Simulation summary

wurtzite magnesium selenide was studied in PET-MAD-S 1.6 (machine-learned potential), where its volume equals 26.4 A^3/atom.

The (100) face of MoFr₂OCl₅ in I4mm (thickness t = 14.5 Å) was studied in hybrid DFT (HSE06), where its CBM depth below vacuum equals 4.09 eV.

The (100) face of RuNiBaGe₂ in I4̄m2 (thickness t = 8.1 Å) was studied in hybrid DFT (HSE06), where its electronic density of states near the Fermi level (within about 0.2 eV) equals 0.335 states/eV per atom.

OsFe₂ZrB₂ in Cmmm was studied in PBEsol+SOC, where its electronic density of states near the Fermi level (within about 0.4 eV) equals 0.754 states/eV per atom, its highest spin moment of any atom equals 1.115 Bohr magnetons and its max. abs. orbital moment on a single atom equals 0.071 Bohr magnetons.

In substituting for Ti in K2TiAs2 in Ibam (1 in 6) was studied in hybrid DFT (HSE06), where its theoretical widest DOS gap near the Fermi level E_F equals 1.039 eV and its theoretical HOMO-LUMO gap equals 0.000 eV.

Ni₂WTi₃ in P4/mmm was studied in EAM (force field) (remark: doubtful: it relaxed to a cell whose proportions differ from the given one's by over 8%), where its elastic constant C44 equals 94.39 GPa, its isotropic Poisson ratio (VRH) equals 0.326, its polycrystalline P-wave velocity equals 5.305 km/s, its shear sound speed (polycrystalline) equals 2.695 km/s and its θ_D^el equals 363.6 K.

The (010) face of SnPbS₂ in C2/m (thickness t = 8.2 Å) was studied in HISS, where its CBM depth below vacuum equals 3.18 eV.

Within vdW-DF-C09, a neutral Al-on-Ir antisite (Al_{Ir}) (site 3 of 3) in Sn₃AlIr₄La₂ in P4̄m2 (30-atom cell, chemical potentials of the pure elements) (remark: doubtful: it includes the strain energy of another functional's geometry) is found to have a defect formation enthalpy ΔH_f of 0.46 eV.

AlIn₄As₃Sb₂ in R3m was studied in hybrid DFT (HSE06), where its electronic density of states near the Fermi level (within about 0.4 eV) equals 0.037 states/eV per atom.

Within hybrid DFT (HSE06), the (110) surface of HfTaW2Si2 in Fmm2 (6.5 Å film) is found to have an E_vac − E_F of 4.10 eV.

The (11-20) surface of VTlF2 in R-3m (9.8 Å film) was studied in DFT (r2SCAN), where its E_surf equals 0.65 J/m^2.

Within HSE12s, the (100) face of RuHf₂Si₂ in P4/mbm (thickness t = 9.4 Å) is found to have a theoretical E_g of 0.00 eV.

Within SOGGA, the (100) face of SrLi₂GeS₄ in I4̄2m (thickness t = 13.0 Å) is found to have a theoretical E_g (direct) of 2.257 eV. In experiments on bulk SrLi2GeS4 (I-42m), the band gap is 3.75 eV (powder, optical absorption edge).

The (001) surface of NbSn2 in I4/mmm (18.5 Å film) was studied in DFT (r2SCAN), where its E_surf equals 1.02 J/m^2.

Within DFT-PBEsol, Y substituting for Sc (6-fold site) in Sc8C3NS3 in R-3m (1 in 16) is found to have an energy of substitution of 0.59 eV.

A Pb atom occupying a Ti lattice site (Pb_{Ti}) in titanium monoboride in Pnma (25% Pb doping) was studied in DFT-PBEsol, where its electronic density of states near the Fermi level (within about 0.4 eV) equals 0.353 states/eV per atom.